Calculated properties

tetragonal BaZrO3 (space group I4/mcm, tetragonal) by hybrid DFT (HSE06) -> computed widest DOS gap near the Fermi level EF 4.728 eV, computed HOMO-LUMO gap 4.728 eV [measured: BaZrO3 (Pm-3m): band gap 4.97 eV (powder, 295 K, diffuse reflectance)]
Fe2Ir (space group C2/m) by DFT-PBEsol (remark: doubtful: it relaxed to a cell whose proportions differ from the given one's by over 8%) -> magnetic moment per atom 1.52 μB/atom